Simulation summary

* Ba2Cu(PO4)2 (C2/m): DFT-r2SCAN atomic volume 16.0 Å³ per atom
* Pd1 Se2 Ta10 W6 (I4/mmm): DFT-r2SCAN atomic volume 17.6 Å³ per atom
* As3 Ba4 (I-43d): HSEsol atomic volume 33.9 Å³ per atom
* La3MgAlS7 (P63): DFT-HSE06 atomic volume 23.0 Å³ per atom
* Cs1 Si1 Te3 (Cc): r2SCAN+rVV10 atomic volume 38.1 Å³ per atom
* Fe2 K1 Te3 (P21/m): DFT-r2SCAN atomic volume 31.9 Å³ per atom
* Be1 H2 (I-42d): DFT-r2SCAN atomic volume 8.1 Å³ per atom [observed: Be1 H2 (Ibam): volume = 8.09 Å³/atom (diffraction)]
* NbNi4Ga3 (P4/mmm): DFT-PBE atomic volume 13.0 Å³ per atom
* Ca2MgOsO6 (P21/c): DFT-r2SCAN atomic volume 11.4 Å³ per atom
* Cr3Si-type Mo3Be: DFT-PBE atomic volume 14.2 Å³ per atom
* Ce1 Ir5 (F-43m): DFT-r2SCAN atomic volume 16.8 Å³ per atom [observed: Ce1 Ir5 (P6/mmm): volume = 17.43 Å³/atom (diffraction)]
* Na1 O6 V1 W1 (P-1): DFT-r2SCAN atomic volume 12.9 Å³ per atom
* As4 Rb2 Ru3 V1 (P42/mcm): r2SCAN+rVV10 atomic volume 22.7 Å³ per atom
* AgFeOBr2 (Pca21): r2SCAN+U+rVV10 atomic volume 23.8 Å³ per atom
* Ru4B5P (P-6m2): DFT-r2SCAN atomic volume 10.0 Å³ per atom
* namansilite (NaMnSi2O6): DFT-PBE atomic volume 11.0 Å³ per atom [observed: volume = 10.60 Å³/atom (diffraction)]
* Cs3 Cu8 Se8 (Cm), no spin: r2SCAN+rVV10 atomic volume 24.4 Å³ per atom
* Cl6 Li1 Tl2 W1 (Fm-3m): r2SCAN+rVV10 atomic volume 24.0 Å³ per atom
* RbLa2I5 (I4/mcm): HSE06+D3 atomic volume 35.7 Å³ per atom
* rorisite (CaClF): DFT-PBE atomic volume 17.7 Å³ per atom [observed: volume = 17.23 Å³/atom (diffraction)]
* MnSiN2 (I-42d): DFT-r2SCAN atomic volume 10.8 Å³ per atom [observed: MnSiN2 (Pna21): volume = 10.83 Å³/atom (diffraction)]
* As3 Ge1 Mn4 (Pmm2): DFT-r2SCAN atomic volume 17.1 Å³ per atom
* Cl2 Pd1 (C2/c): optB86b-vdW atomic volume 23.3 Å³ per atom [observed: Cl2 Pd1 (Pnnm): volume = 23.33 Å³/atom (diffraction)]
* Ga1 Ge1 Na3 O5 (Pna21): r2SCANh atomic volume 13.0 Å³ per atom
* Lu4AsP3 (R-3m): DFT-r2SCAN atomic volume 21.5 Å³ per atom
* NbSCl3 (P-1): r2SCAN+rVV10 atomic volume 25.3 Å³ per atom
* Cr3 K1 O8 (C2/m): DFT-r2SCAN atomic volume 14.8 Å³ per atom [observed: volume = 14.85 Å³/atom (diffraction)]
* As1 Rh1 S1 (Pca21): DFT-r2SCAN atomic volume 16.3 Å³ per atom
* Mg5Cd4Bi6 (C2/m): DFT-r2SCAN atomic volume 29.9 Å³ per atom
* Sr5Mn5Zn4Ge10 (I-4): DFT-r2SCAN atomic volume 21.0 Å³ per atom
* Br1 Hg1 I1 (Cmc21): r2SCAN+D4 atomic volume 37.2 Å³ per atom
* Ba1 Fe1 N2 (Cmce): DFT-r2SCAN atomic volume 15.8 Å³ per atom